Calculated properties

According to DFT (PBEsol), In<sub>2</sub>GaAlSb<sub>4</sub> (Pmm2) (remark: without LO-TO splitting) has a top zone-centre optical mode of 298 1/cm.

According to SevenNet-l3i5 (machine-learned potential), WSbO<sub>5</sub> (Pnma) (remark: without LO-TO splitting) has a top zone-centre optical mode of 962 1/cm.

According to PET-OMAD-S (machine-learned potential), ZrHf<sub>4</sub>N<sub>5</sub> (Immm) (remark: without LO-TO splitting) has a top zone-centre optical mode of 568 1/cm.

At the MACE-MPA-0 (machine-learned potential) level, Ge<sub>2</sub>Sc<sub>2</sub>SeTe<sub>4</sub> (Cm) (remark: without LO-TO splitting) shows a top zone-centre optical mode of 196 1/cm.

At the DFT (PBE) level, TiO2 (Fd-3m) (-2.4% uniaxial strain along [001], other dimensions held) (remark: without LO-TO splitting) shows a top zone-centre optical mode of 1005 1/cm. Measurements on unstrained TiO2 (P42/mnm) find a highest zone-centre phonon of 828 cm⁻¹ (300 K, polarised Raman).

According to DFT (PBEsol), NaLiAl<sub>2</sub>O<sub>4</sub> (C222<sub>1</sub>) (remark: without LO-TO splitting) has a top zone-centre optical mode of 854 1/cm.

According to DFT (PBE), Ge<sub>3</sub>Si<sub>3</sub>N<sub>8</sub> (R3) (remark: without LO-TO splitting) has a top zone-centre optical mode of 882 1/cm.

At the DFT-LDA level, AlN (P63/mmc) (remark: without LO-TO splitting) shows a top zone-centre optical mode of 895 1/cm. As measured, AlN (F-43m) has a highest zone-centre phonon of 646 cm⁻¹ (film, infrared spectroscopic ellipsometry).

According to DFT (PBEsol), ZrSe2 (P42/nmc) (remark: without LO-TO splitting) has a top zone-centre optical mode of 229 1/cm.

According to MACE-MPA-0 (machine-learned potential), SnPbO3 (Amm2) (remark: without LO-TO splitting) has a top zone-centre optical mode of 590 1/cm.

According to SevenNet-l3i5 (machine-learned potential), Bi2TiAlO6 (R3) (remark: without LO-TO splitting) has a top zone-centre optical mode of 661 1/cm.

According to DFT (PBEsol), InGaO<sub>3</sub> (R3c) (remark: without LO-TO splitting) has a top zone-centre optical mode of 632 1/cm.